Calculated properties

| crystal | symmetry | system | experiment | functional | remark | result |
|---|---|---|---|---|---|---|
| BiSbSnTe4 | - | two-dimensional structure | - | GGA-PBE | - | lattice constant a 4.401 Å; mean distance to the nearest neighbour 3.100 Å; height between the outermost atoms 11.22 Å |
| N6NbTi5 | P-3m1, no. 164 | - | - | r²SCAN | - | density of states within about 0.4 eV of the Fermi level 0.431 states/eV per atom |
| C5MoSi4 | P3m1, no. 156 | -1.5% uniaxial strain along [0001] | - | GGA-PBEsol | - | density of states within about 0.2 eV of the Fermi level 0.141 states/eV per atom; energy relative to the unstrained cell 3.524 meV/atom; uniaxial stress, positive in tension -7.194 GPa |
| α-N4Si3 | - | -0.5% biaxial strain in the (11-20) plane | - | GGA-PBEsol | - | energy relative to the unstrained cell 0.807 meV/atom; mean in-plane stress, positive in tension -2.301 GPa |
| rhombohedral Sb | R-3m, no. 166 | +2% biaxial strain in the (0001) plane, other dimensions held | - | CHGNet 0.3.0 (machine-learned potential) | - | lowest optical phonon at the zone centre (negative if imaginary) 71.35 cm⁻¹ |
| Ge2Si4W3 | Cm, no. 8 | +2.25% biaxial strain in the (100) plane, other dimensions held | - | LAK | doubtful | density of states within about 0.2 eV of the Fermi level 0.087 states/eV per atom |
| zinc-blende InP | F-43m | +1% biaxial strain in the (001) plane | InP (F-43m): highest zone-centre phonon 304 cm⁻¹ (at room temperature, by Raman scattering, on a single crystal) | GFN1-xTB (tight binding) | without LO-TO splitting | highest zone-center phonon frequency 329 cm-1 |
| ScTaC2 | R-3m | - | - | r²SCAN | - | density of states within about 0.2 eV of the Fermi level 0.123 states/eV per atom |
| BaSr2Hf3O9 | P-3m1 | - | - | LDA+U | doubtful | hole mass (harmonic mean over directions) 1.206 m_e |
| GeC3Si6 | Cm | -1% biaxial strain in the (001) plane | - | PET-OMat-S (machine-learned potential) | - | energy relative to the unstrained cell 1.961 meV/atom; mean in-plane stress, positive in tension -2.178 GPa |
| Ge5P8Si | Pm, no. 6 | - | - | r²SCAN | - | volume 22.8 Å³/atom |
| Br2N2TiZr | Pmm2, no. 25 | - | - | PET-OMAD-S+D3(BJ) (machine-learned potential) | - | volume 18.6 Å³/atom |
| rock-salt RbF | Fm-3m | -3% biaxial strain in the (110) plane, other dimensions held | unstrained RbF (Fm-3m): highest zone-centre phonon 156 cm⁻¹ (far-infrared reflection) | PET-MAD-S 1.6 (machine-learned potential) | without LO-TO splitting | highest zone-center phonon frequency 204 cm-1 |
| PbSeSn2Te2 | P3m1, no. 156 | - | - | PET-OMat-S (machine-learned potential) | without LO-TO splitting | highest zone-center phonon frequency 137 cm-1 |
| Hg3S2Se | C2 | - | - | MACE-MPA-0+D3(BJ) (machine-learned potential) | - | lowest optical phonon at the zone centre (negative if imaginary) 30.62 cm⁻¹ |
| Cr7W | P2/m, no. 10 | - | - | GGA-PBEsol | - | density of states within about 0.2 eV of the Fermi level 0.719 states/eV per atom |
| Hf5N6Sn | C2/m, no. 12 | +1.2% biaxial strain in the (010) plane | - | vdW-DF-cx | - | density of states within about 0.4 eV of the Fermi level 0.278 states/eV per atom |
| FeMnNi5Pd | Immm, no. 71 | +2.4% biaxial strain in the (010) plane | - | GGA-PBEsol | - | volume 11.7 Å³/atom |
| BiO3Sc | R3m, no. 160 | - | - | AM05 | doubtful: it includes the strain energy of another functional's geometry | formation energy -2.34 eV/atom |
| Ge | P43212, no. 96 | - | - | rev-vdW-DF2 | - | energy relative to the diamond structure 98.72 meV/atom |
| AlB5N6 | R32, no. 155 | +2% biaxial strain in the (0001) plane | - | DFT-LDA | - | calculated smallest direct gap 3.540 eV |
| GaInSeTe | R3m, no. 160 | +1.5% biaxial strain in the (0001) plane | - | PBEsol+D3(BJ) | - | energy relative to the unstrained cell 2.863 meV/atom; mean in-plane stress, positive in tension 1.187 GPa |
| O5SnW | Pmn21, no. 31 | -4.5% biaxial strain in the (010) plane | - | r²SCAN | - | volume 13.1 Å³/atom |
| EuNb4O12Sr | Amm2, no. 38 | - | - | PBE+U | - | lattice constant a 7.960 Å; lattice constant b 7.903 Å; lattice constant c 8.220 Å |
| θ-NTa | - | -4.5% biaxial strain in the (0001) plane | unstrained NTa (ε, hexagonal B35): band gap 0 eV (a metal, no gap) | SCAN | - | calculated band gap 0.00 eV |
| InN2Sc | P3m1, no. 156 | on the lattice of ScGaN2 | - | GGA-PBE | - | mean distance to the nearest neighbour 2.035 Å; mean distance from the In site to its 4 nearest neighbours 2.079 Å |
| AsK3 | Fm-3m, no. 225 | +2% biaxial strain in the (110) plane, other dimensions held | - | GGA-PBEsol | - | energy relative to the unstrained cell 2.841 meV/atom; mean in-plane stress, positive in tension 0.696 GPa |
| Fe3Ni7Pt2 | Pmmm, no. 47 | on the lattice of Fe3Co2Ni7 | - | GGA-PBE | - | net magnetic moment 1.13 μB/atom |
| Ta5MoC3N3 | Imm2 | - | - | PET-OMat-S (machine-learned potential) | without LO-TO splitting | highest zone-center phonon frequency 755 cm-1 |
| FeCoB | Cm | - | - | MACE-MPA-0 (machine-learned potential) | - | formation energy -0.29 eV/atom |
| BHg2 | P42/mnm, no. 136 | - | - | PET-MAD-S 1.6 (machine-learned potential) | - | volume 18.8 Å³/atom |
| Al2O6SrTi | P4/mmm, no. 123 | - | - | GGA-PBEsol | - | shear modulus (Hill average) 127.3 GPa; Young's modulus (Hill average) 314.5 GPa; elastic constant C11 363.1 GPa; elastic constant C12 141.7 GPa; elastic constant C13 98.13 GPa |